First-principles data

At the r2SCAN+U level, PbNi2F6 [P-31m, No. 162] shows a mass per unit volume of 5.71 g/cc.
According to r2SCAN+D4, GaSe3S3Cl3 [P-1] has a V/N of 28.2 Å³ per atom.
According to HSE06, Bi4CdSe7 [P-3m1, No. 164] has a calculated smallest direct band-gap energy E_g,dir of 0.73 eV.
At the r2SCAN level, NiBeSi [Pnma, No. 62] shows a mass per unit volume of 5.24 g/cc, an atomization energy per atom of 4.66 eV atom⁻¹ and a N(E_F) of 0.14 per eV per atom.
According to PBE, CrN [P63/mmc] has a total magnetic moment per atom of 0.00 μB/atom.
According to r2SCAN+U, AgMnCl3 [Pm-3m] has a calculated smallest direct band-gap energy E_g,dir of 1.88 eV.
At the RPBE against the same mixture level, CsSrBr3 [Pnma, No. 62] (compare: mixture) shows a RPBE energy relative to the mixture of competing phases of -60 meV/atom.
At the r2SCAN level, KNaAg2O4 [Pmmn, No. 59] shows a mass per unit volume of 4.35 g/cc and an atomization energy per atom of 3.13 eV atom⁻¹.
According to HSE06, La2Se3 [Pnma, No. 62] has a V/N of 28.2 Å³ per atom.
According to PBEsol+DMFT at 600 K, Ba2La2Co4O11 [Cmmm, No. 65] (double counting: following, kelvin: 600) has a magnetic-ion PDOS normalized to the total DOS at the poorer DMFT gap edge (0 when the gap is absent or determined by a wide band) of 0.0 %.
At the HSEsol level, Ba5Al16S29 [P1] shows a calculated smallest direct band-gap energy E_g,dir of 3.67 eV, a mass per unit volume of 3.01 g/cc and an energy relative to the most stable decomposition products of 43 meV/atom.
At the r2SCAN level, V2MnSi6 [C222] shows a heat of formation of -0.37 eV atom⁻¹.
According to r2SCAN, YSc2B6 [P6/mmm] has a V/N of 10.7 Å³ per atom.
At the r2SCAN level, Li5Sc2Nb2C3 [P-3m1, No. 164] shows a total magnetic moment per atom of 0.06 μB/atom.
At the r2SCAN level, La2Ti4O11 [C2/m] shows a V/N of 12.4 Å³ per atom.
At the r2SCAN level, SrCa2N2 [Pbcn] shows a calculated smallest direct band-gap energy E_g,dir of 1.66 eV.
At the r2SCAN+rVV10 level, Rb2AgAuI6 [P2_1/c, No. 14] shows a V/N of 39.2 Å³ per atom.
According to HSE06, CaAc2Te2F4 [P-3m1, No. 164] has a heat of formation of -3.39 eV atom⁻¹.
According to r2SCAN, KIrIn2 [Cmcm, No. 63] has a mass per unit volume of 7.16 g/cc, an energy relative to the most stable decomposition products of 78 meV/atom, an atomization energy per atom of 3.34 eV atom⁻¹ and a N(E_F) of 0.48 per eV per atom.
According to r2SCAN, CaHfS2 [P6_3/mmc, No. 194] has a V/N of 19.5 Å³ per atom.
According to r2SCAN, SmAg4In [F-43m, No. 216] (remark: 4f moments left out) has a total magnetic moment per atom of 0.00 μB/atom.
At the r2SCAN+rVV10 level, InTeI [Pmn2_1, No. 31] shows a total magnetic moment per atom of 0.00 μB/atom.
At the r2SCAN+rVV10 level, LiMg2InS4 [I-4] shows a V/N of 22.5 Å³ per atom.
At the r2SCAN level, orthorhombic SnSe [Pnma, No. 62] shows a V/N of 28.3 Å³ per atom. In experiments on SnSe (Fm-3m), the volume is 27.27 Å³/atom (diffraction).
At the r2SCAN+U level, NiCoF6 [P21/c] shows a calculated smallest direct band-gap energy E_g,dir of 1.54 eV.
According to r2SCAN+U, vacancy-ordered double perovskite Cs2MoCl6 has a largest local moment of 1.46 Bohr magnetons, a spontaneous magnetization of 0.08 T and a FM stabilisation energy against the most favourable competing order of 0.0 meV per magnetic atom.
According to PBEsol+DMFT at 600 K with a fixed double counting, paramagnetic, Mn3As2 [P-4m2, No. 115] (double counting: fixed, kelvin: 600) has a DMFT bandgap E_g in the PM phase of 0.0 eV, a DMFT long-time local moment along one axis in the paramagnetic state, maximum over sites of 3.6 Bohr magnetons and a maximum instantaneous local moment along a single axis (DMFT) of 3.76 Bohr magnetons.
At the r2SCAN level, NaOs2O6 [Fm-3m, No. 225] shows a heat of formation of -1.25 eV atom⁻¹.
According to HSE06, Bi2PdO2S2 [Immm, No. 71] has a calculated E_g of 1.24 eV.
At the r2SCAN level, ErMgF5 [Immm, No. 71] shows a V/N of 11.3 Å³ per atom.
According to r2SCAN, GdAl2 [P6_3/mmc, No. 194] has a K_0 of 81 GPa. When GdAl2 (Fd-3m) is measured, the bulk modulus is 80 GPa.
According to PBE, BaY3O5 [Cmcm, No. 63] has a V/N of 15.7 Å³ per atom.